When GeN2Zn (Pna21) is measured, the band gap is 3.2 eV.
Task: estimate the PBE result for β-NaFeO2-type GeN$_{2}$Zn.
Answer: calculated electronic band gap 2.01 eV

Task: estimate the PBE result for P$_\text{Ge}$ (site 3 of 5) in Ge$_{5}$Si$_{3}$ (Cm) (1/20 substitution) (remark: doubtful).
Answer: substitution energy 0.18 eV

Q: What does LDA give for a 2D sheet of HfSe$_{4}$Zr (P2$_{1}$/m) (2-layer-thick film)?
A: The E$_{vac}$ − E$_{CBM}$ is 5.45 eV.

Task: estimate the rev-vdW-DF2 result for Sb$_\text{Mo}$ in MoO$_{4}$Ta (P$\bar{6}$m2) (1/4 substitution) (remark: doubtful).
Answer: density of electronic states g(E) within roughly 0.4 eV on either side of the Fermi level 0.455 states/eV per atom

Experimentally, AgI (P6mm) has a volume of 34.45 Å³/atom (diffraction).
Q: What does MACE-MPA-0+D3(BJ) (machine-learned potential) give for AgI-IV?
A: The cell volume per atom is 30.2 Å³ per atom.

Q: What does PBEsol give for a neutral O vacancy (site 2 of 3) in BaSr4O5 (Immm) (30-atom cell)?
A: The average outward movement of the atoms coordinating the defect site is 0.098 Å and the maximum atomic displacement in the host lattice is 0.121 Å.

Q: What does r2SCAN+D4 give for InSbSe3 (R3m) (remark: doubtful: it includes the strain energy of another functional's geometry)?
A: The E$_{f}$ is -0.48 eV per atom.

Q: What does r2SCAN give for a (10$\bar{1}$0)-oriented surface of AlNW$_{2}$ (P6$_{3}$/mmc) (7.4 Å thick film) (remark: doubtful: it includes the strain energy of another functional's geometry)?
A: The surface formation energy is 2.79 J/m².

Task: estimate the PBE result for a (10$\bar{1}$0)-oriented surface of Al$_{2}$NbRu$_{3}$ (P$\bar{3}$m1) (3.8 Å thick film).
Answer: average nearest-neighbor distance 2.531 Å, height difference between the highest and lowest nuclei in the film 2.441 Å and min. internuclear distance 2.483 Å

Task: estimate the PW91 result for Ga$_\text{Sn}$ in HgMg$_{6}$Sn (P4/mmm) (1/4 substitution) (remark: doubtful: it includes the strain energy of another functional's geometry).
Answer: substitution energy 0.19 eV

Task: estimate the PBEsol result for a (001)-oriented surface of AgHf$_{2}$ (I4/mmm) (11.8 Å thick film).
Answer: surface formation energy 2.98 J/m²

Task: estimate the optB88-vdW result for a 2D sheet of PtSe$_{3}$TeTi (Pm) (1-layer slab) (remark: doubtful).
Answer: VBM depth below vacuum 4.98 eV

Q: What does revPBE give for the (100) surface of GaPSe4 (I-4) (9.0 Å film)?
A: The VBM depth below vacuum is 5.41 eV.

Q: What does PBE give for Ga$_\text{Zn}$ in As$_{3}$Li$_{4}$PZn$_{4}$ (P$\bar{4}$3m) (25% Ga-doped)?
A: The unit cell dimension a is 5.997 Å and the mean dopant-site bond length (CN = 4) is 2.642 Å.

Q: What does PBEsol give for the (11-20) surface of CdHgSTe (P3m1) (4.4 Å film)?
A: The VBM depth below vacuum is 5.55 eV.

Task: estimate the LDA result for the (100) surface of TiGaSb (Fdd2) (7.9 Å film).
Answer: surface formation energy 1.52 J/m²